Simulation summary

[HSE] SnSi3 in P-3m1, #164: calculated lowest direct bandgap = 0.626 eV
[rVV10] tin disulfide in R-3m, #166, +3% uniaxial strain parallel to [1-100]: min. optical phonon freq. at Γ (imag. as negative) = 25.04 cm^-1
[GGA-PBEsol] SnW2Ti in Ama2, #40 (remark: doubtful): intrinsic resistivity at 300 K = 80.0 μΩ cm
[PET-OMAD-S (machine-learned potential)] rhombohedral BTO: compression modulus = 114 GPa; vs observed: bulk modulus 124 GPa (rhombohedral perovskite, 175 K, high-pressure neutron powder diffraction)
[SevenNet-l3i5 (machine-learned potential)] Ag3In2GaO6 in C2/m: mean atomic volume = 14.4 Å3/atom
[optB88-vdW] AuPd2W3Hf6 in Cmmm, #65: calculated band gap = 0.00 eV
[M05-2X] wurtzite ZnS in P63mc, -4.5% uniaxial strain along [1-100], other dimensions held: calculated band gap = 5.88 eV; vs observed: unstrained ZnS (2H, P63mc): band gap 3.91 eV (2 K, gap at Gamma)
[HSE] YFe2Al2C in P4/mmm: average DOS within approximately ±0.4 eV of the Fermi level = 0.236 states/eV per atom, highest phonon frequency at q = 0 for the cell used in the calculation = 710.4 cm^-1
[PET-OMat-S (machine-learned potential)] MoW2TiSi8 in Pmmm, #47: min. optical phonon freq. at Γ (imag. as negative) = 138.7 cm^-1
[r²SCAN] Sr4Ba3O7 in Immm, #71, -1.2% uniaxial strain parallel to [001]: calculated band gap = 2.90 eV
[vdW-DF2] silicon carbide in Imm2, #44: mean atomic volume = 11.7 Å3/atom; vs observed: SiC (R3m): volume 10.36 Å³/atom (diffraction)
[PET-OMat-S (machine-learned potential)] Al3Ga2As4P in R3m, #160: Voigt–Reuss–Hill shear modulus = 41.01 GPa, E_VRH = 102.1 GPa, elastic tensor component C11 = 128.6 GPa, elastic tensor component C12 = 40.10 GPa, elastic tensor component C13 = 31.36 GPa, elastic tensor component C33 = 137.2 GPa
[MACE-MPA-0 (machine-learned potential)] InNiRhZr in F-43m, #216: Voigt–Reuss–Hill shear modulus = 30.22 GPa, E_VRH = 84.40 GPa, elastic tensor component C11 = 146.1 GPa, elastic tensor component C12 = 130.6 GPa, elastic tensor component C44 = 67.86 GPa, ν (Hill average) = 0.396
[r²SCAN] Zr2N in I41/amd, #141, ε_biax = +4.5% in the (001) plane: average DOS within approximately ±0.2 eV of the Fermi level = 0.548 states/eV per atom, E(ε) − E(0) = 63.52 meV/atom, average in-plane stress (σxx + σyy)/2 (tensile > 0) = 12.13 GPa
[LDA] TaBrCl in P3m1: compression modulus = 54 GPa
[MS-PBEl] AgSb in Amm2, #38 (remark: doubtful: it includes the strain energy of another functional's geometry): ΔHf = 0.14 eV/atom
[GW (G₀W₀@r2SCAN)] SnSrSe2 in R-3m, #166: calculated lowest direct bandgap = 1.770 eV
[GGA-PBEsol] As2TlO4F in C2/m, #12: mean As-site bond distance (CN = 8) = 2.405 Å
[PET-OMat-S (machine-learned potential)] barium titanium sulfide in R-3c, #167: highest phonon frequency at q = 0 for the cell used in the calculation = 399.7 cm^-1
[SOGGA11] CoRuSc2 in Fm-3m, #225: average Fermi velocity = 4.667 10⁵ m/s, direction-averaged Drude plasma frequency = 5.677 eV, direction-averaged ρλ = 9.134 10⁻¹⁶ Ω m²
[r²SCAN] zinc-blende SnGe: average DOS within approximately ±0.4 eV of the Fermi level = 0.044 states/eV per atom, highest phonon frequency at q = 0 for the cell used in the calculation = 236.0 cm^-1
[GGA-PBEsol] La2PTe in R-3m: Debye temperature from elastic constants = 265.5 K
[TASK] HfSn3SSe7 in P3m1, +1.2% biaxial strain in the (0001) plane: calculated band gap = 1.26 eV
[r2SCAN+D3(BJ)] PtTiZrSe6 in P3m1, #156: min. optical phonon freq. at Γ (imag. as negative) = 23.20 cm^-1